Ge₂BiSbS₅ (space group R3m) (+1.6% axial strain in the [0001] direction) was studied in rev-vdW-DF2, where its average volume per atom equals 23.7 Å3/atom.
MgZn₄O₅ (space group R3̄m) was studied in SevenNet-l3i5 (machine-learned potential), where its formation energy per atom equals -1.58 eV atom⁻¹.
Within PET-OMat-S (machine-learned potential), SnGe7 (space group Pmm2) (+1.6% biaxial strain in the (001) plane, other dimensions held) is found to have an elastic strain energy of 4.986 meV atom⁻¹ and an avg. in-plane stress (+ = tension) of 1.920 GPa.
CuInPI (space group I212121) (+3% biaxial strain in the (100) plane, other dimensions held) was studied in DFT (LDA), where its elastic strain energy equals 15.06 meV atom⁻¹ and its avg. in-plane stress (+ = tension) equals 2.886 GPa.
stannite Cu2CdSnS4 (space group I-42m) (-1.2% biaxial strain in the (001) plane) was studied in SevenNet-l3i5 (machine-learned potential), where its elastic strain energy equals 1.236 meV atom⁻¹ and its avg. in-plane stress (+ = tension) equals -0.763 GPa.
CrWVO6 (space group P-421m) (+2.4% biaxial strain in the (001) plane) was studied in DFT-PBE, where its density of states within about 0.4 eV of the Fermi energy equals 0.306 states/eV per atom, its electron spin polarization in an energy window around E_F equals 52.08 % and its largest single-site spin moment (m_max) equals 2.344 μ_B.
Ge₂C₃ (space group R3m) was studied in r2SCAN+rVV10, where its density of states within about 0.2 eV of the Fermi energy equals 0.119 states/eV per atom.
Within DFT (r2SCAN), NaSbO₂ (space group R3̄m) (remark: doubtful: it includes the strain energy of another functional's geometry) is found to have a formation energy per atom of -1.30 eV atom⁻¹.
Mn6In2CN (space group P4/mmm) (-1% biaxial strain in the (001) plane) was studied in DFT-PBEsol, where its out-of-plane strain normal to (001) equals 0.589 %.
Within PET-OMat-S+D3(BJ) (machine-learned potential), In₃GaTeSe₃ (space group P3m1) is found to have a lowest Γ-point phonon frequency excluding acoustic modes (imaginary reported as negative) of 21.13 cm^-1.
Within DFT (r2SCAN), LaScAl₂O₆ (space group P3̄m1) is found to have a formation energy per atom of -3.36 eV atom⁻¹.
Within PBE+D3, AlBNAs (space group P6̄m2) (pressurized to 4.5 GPa) is found to have a computed energy gap of 0.00 eV.
In the lab, ZrN (Fm-3m) shows a bulk modulus of 248 GPa. Within LAK, rock salt ZrN (space group Fm3̄m) is found to have a bulk elastic modulus of 251 GPa.
Within Stillinger-Weber (force field), Zn5S4Se (space group R3m) (-2% uniaxial strain along [0001]) is found to have an average volume per atom of 20.3 Å3/atom.
Zn₂FeO₃F (space group R3̄c) was studied in PBE+U, where its magnetic moment per atom equals 0.00 μ_B/atom.
LaYO₃ (space group P3m1) (lattice parameters set to LaScO₃ values) was studied in DFT-PBE, where its lowest Γ-point phonon frequency excluding acoustic modes (imaginary reported as negative) equals 124.2 cm^-1.
AuO2 (space group Cmcm) (-1.5% biaxial strain in the (001) plane) was studied in PBE+D3(BJ), where its density of states within about 0.2 eV of the Fermi energy equals 0.802 states/eV per atom, its elastic strain energy equals 4.388 meV atom⁻¹ and its avg. in-plane stress (+ = tension) equals -3.094 GPa.
Within PET-OMAD-S (machine-learned potential), SnGeSeTe (space group Pm) (remark: doubtful: it includes the strain energy of another functional's geometry) is found to have a formation energy per atom of -0.22 eV atom⁻¹.
Within WC, VO2 (space group P42/mnm) (on the lattice of SnO2) is found to have a density of states within about 0.2 eV of the Fermi energy of 1.051 states/eV per atom, an electron spin polarization in an energy window around E_F of 100 % and a largest single-site spin moment (m_max) of 1.133 μ_B.
Within DFT (r2SCAN), GeSi₂O₆ (space group C222) (+1% axial strain in the [100] direction) is found to have a computed energy gap of 5.40 eV.
When unstrained ZnTe (F-43m) is measured, the electron mass is 0.12 m_e (weighted average over directions). Within DFT-PBE, ZnTe (space group P6₃mc) (+0.75% axial strain in the [112̄0] direction) is found to have a m_e* of 0.09 mₑ.
Within WC, MnNbP2 (space group P-3m1) (on the lattice of MnVP2) is found to have a magnetic moment per atom of 0.28 μ_B/atom.
Within LDA (VWN), Ag₂CoAl (space group P3m1) (pressurized to 2.5 GPa) is found to have a density of states within about 0.2 eV of the Fermi energy of 0.694 states/eV per atom, an avg. Fermi velocity v_F of 3.704 10⁵ m/s, an electron spin polarization in an energy window around E_F of -39.68 % and a largest single-site spin moment (m_max) of 1.107 μ_B.
When unstrained HfO2 (monoclinic, P21/c) is measured, the smallest direct gap is 5.61 eV (powder, 300 K, diffuse reflectance). Within PBE0@PBE, anatase HfO₂ (under biaxial strain of -2% in the (001) plane) is found to have a computed direct band gap of 7.486 eV.